Simulation summary

With GFN1-xTB (tight binding), we obtain for AlB3P4 (space group Imm2) a volume of 18.8 Å³/atom.
Calculations on CoRu2NiSi4 (space group Pm) with MS2 yield a computed band gap of 0.00 eV.
Calculations on monoclinic tungsten trioxide (space group P2_1/c) with r²SCAN yield a lattice constant a of 7.570 Å, a lattice constant b of 7.350 Å, a lattice constant c of 7.759 Å, a density of 7.136 g/cm³ and a β of the conventional cell of 91.00 °. As measured, it has a = 7.297, b = 7.528, c = 7.68 Å (monoclinic, powder, P21/n setting, XRD Rietveld refinement, on the paper's own axes) and a density of 7.2 g/cm³ (monoclinic).
Calculations on RuCu9Al2 (space group P-3m1) with PBEsol yield a volume of 12.0 Å³/atom.
With PBE, we obtain for YCoPb5 (space group P4/mmm) a magnetic moment of 0.12 μB/atom.
With r2SCAN+D3(BJ), we obtain for rock-salt LiCl (space group Fm-3m) (+1% biaxial strain in the (001) plane) (remark: doubtful) a lowest optical phonon at the zone centre (negative if imaginary) of 241.1 cm⁻¹.
Calculations on HfSnS2Se2 (space group Cm) (+1.6% isotropic strain within the (001) plane) with PBEsol yield a volume of 24.9 Å³/atom.
With GW (G0W0@PBE), we obtain for ZrSi5C6 (space group P3m1) a computed smallest direct gap of 1.449 eV.
Calculations on NaCl-type potassium iodide (under 3 GPa pressure) with PBEsol yield a computed smallest direct gap of 4.281 eV. Measurements on KI (rocksalt, Fm-3m) at ambient pressure find a band gap of 6.0 eV.
Calculations on Cs4GaVAs4 (space group I222) (-2.4% biaxial strain in the (010) plane) with PBEsol yield a volume of 34.0 Å³/atom.
Calculations on 1T-platinum diselenide (space group P-3m1) with r2SCAN+D3(BJ)-ATM (remark: doubtful: it relaxed to a cell whose proportions differ from the given one's by over 8%) yield a density of states within about 0.2 eV of the Fermi level of 0.071 states/eV per atom.
With LDA, we obtain for GST124 (GeSb2Te4) (space group R-3m) a density of states within about 0.2 eV of the Fermi level of 0.340 states/eV per atom.
Calculations on Hf2GeSiO8 (space group Pmmm) with PET-OMAD-S (machine-learned potential) yield a bulk modulus of 227 GPa.
With PET-OMAD-S (machine-learned potential), we obtain for ZrSi5N8 (space group Pm) (-1.5% isotropic strain within the (010) plane) a volume of 11.2 Å³/atom.
With LDA, we obtain for Cd2Si2P3I3 (space group Cm) (under 1 GPa pressure) a volume of 23.0 Å³/atom.
With vdW-DF-cx, we obtain for titanium orthosilicate (TiSiO4) (space group Cmmm) (+0.75% isotropic strain within the (001) plane) an energy relative to the unstrained cell of 1.432 meV/atom and a mean in-plane stress, positive in tension of 3.268 GPa.
Calculations on B1 scandium nitride (-0.75% isotropic strain within the (001) plane) with HSE06 yield a computed band gap of 0.87 eV. Experimentally, unstrained ScN (Fm-3m) has a band gap of 0.9 eV.
Calculations on In4AlP5 (space group Imm2) with PBE yield a hole mass (harmonic mean over directions) of 0.168 m_e.
Calculations on CdZn5S5Se (space group P3m1) (-2% biaxial strain in the (11-20) plane) with PBE+D3 yield a volume of 20.4 Å³/atom.
Calculations on WMoS2Se2 (space group P-6m2) (-0.5% isotropic strain within the (0001) plane) with PBE+D3(BJ) yield an energy relative to the unstrained cell of 0.768 meV/atom and a mean in-plane stress, positive in tension of -1.331 GPa.
Calculations on NbWGeSi3 (space group Amm2) with PET-OMAD-S (machine-learned potential) yield a shear modulus (Hill average) of 135.5 GPa, a Young's modulus (Hill average) of 325.4 GPa, a Poisson's ratio (Hill average) of 0.201, a longitudinal speed of sound in a polycrystal of 6.554 km/s, a transverse speed of sound in a polycrystal of 4.011 km/s and an elastic Debye temperature of 543.8 K.
With r²SCAN, we obtain for Ti3NbC4 (space group P-43m) (+2% [110] uniaxial strain) a density of states within about 0.2 eV of the Fermi level of 0.389 states/eV per atom.
With PBE, we obtain for a two-dimensional (2D) nanosheet of GeBi2Te4 (biaxial in-plane strain ε = +6%) an energy relative to the unstrained cell of 43.98 meV/atom and a mean in-plane stress, positive in tension of 4.475 N/m.
With PW91, we obtain for a two-dimensional (2D) nanosheet of ScAsSe2Te (remark: doubtful) an ionization potential of 4.66 eV.
Calculations on B2 PdAl (space group Pm-3m) (+0.5% biaxial strain in the (110) plane) with PBE yield a lowest optical phonon at the zone centre (negative if imaginary) of 214.0 cm⁻¹.
Calculations on cesium (Cs) (space group P6_3/mmc) with WC yield a computed band gap of 0.00 eV. In experiments on Cs (bcc, Im-3m), the band gap is 0 eV (a metal, no gap).
Calculations on RhNi (space group R-3m) with revTPSS yield a volume of 12.2 Å³/atom.
Calculations on TiGeSiO6 (space group P2) (uniaxial ε_[001] = -3.6%, ε⊥ = 0) with r²SCAN yield a hole mass (harmonic mean over directions) of 2.376 m_e and a uniaxial stress, positive in tension of -5.018 GPa.
With PBEsol, we obtain for RuNiGe2 (space group P4/mmm) (+1.8% shear, axes [110] and [001]) a density of states within about 0.2 eV of the Fermi level of 0.497 states/eV per atom, a mean Fermi velocity of 4.279 10⁵ m/s, an energy relative to the unstrained cell of 0.431 meV/atom and a shear stress of 0.665 GPa.
Calculations on CoNi3Ge2Si2 (space group Pm) (+1.5% isotropic strain within the (001) plane) with PBEsol yield a volume of 12.5 Å³/atom.
With r²SCAN, we obtain for NiAs2V2O8 (space group P2_1/c) a largest spin moment on one atom of 2.600 μB.
With PBEsol, we obtain for a sheet of CdMnCl4 (-2% uniaxial strain in its plane, at right angles to a shortest lattice vector) a transverse strain in the plane of 0.678 %.